Calculated properties

We ran DFT-HSE06 on Ra4ZrTi3O12 (radium zirconium titanium oxide) in I4mm and found that its calculated E_g is 3.6 eV.

As measured, MgNb2O6 (Pbcn) has an optical gap of 4.2 eV (single crystal, 15 K, optical absorption edge). We ran PBE0 on columbite-type MgNb2O6 and found that its calculated E_g is 6.1 eV.

When Sr2NiIr2 in P4/mbm is calculated with DFT-r2SCAN, the calculated E_g is 0.0 eV.

When Ba10Sb4O3 in I4/mmm is calculated with DFT-r2SCAN, the calculated E_g is 0.0 eV.

We ran DFT-r2SCAN on RuAs12O20 in I23 and found that its calculated E_g is 1.4 eV.

When MgCr2Se4 (magnesium chromium selenide) in Fd-3m is calculated with DFT-HSE06, the calculated E_g is 1.6 eV.

We ran DFT-HSE06 on Ca2Zr3O8 (calcium zirconium oxide) in C2/m and found that its calculated E_g is 5.4 eV.

We ran DFT-HSE06 on Ag2CdSnSe3S in Pc and found that its calculated E_g is 1.2 eV.

When Sc7Ir2Te2 (scandium iridium telluride) in Imm2 is calculated with DFT-r2SCAN, the calculated E_g is 0.0 eV.

When Ca2InSbN4 in Pmn2_1 is calculated with G0W0 with spin-orbit coupling, the calculated E_g is 2.0 eV.

When Tl2WO4 in P-3m1 is calculated with DD-RSH-CAM with spin-orbit coupling, the calculated E_g is 4.7 eV.

We ran rev-vdW-DF2 on Y3CSb in P4/mbm and found that its calculated E_g is 0.0 eV.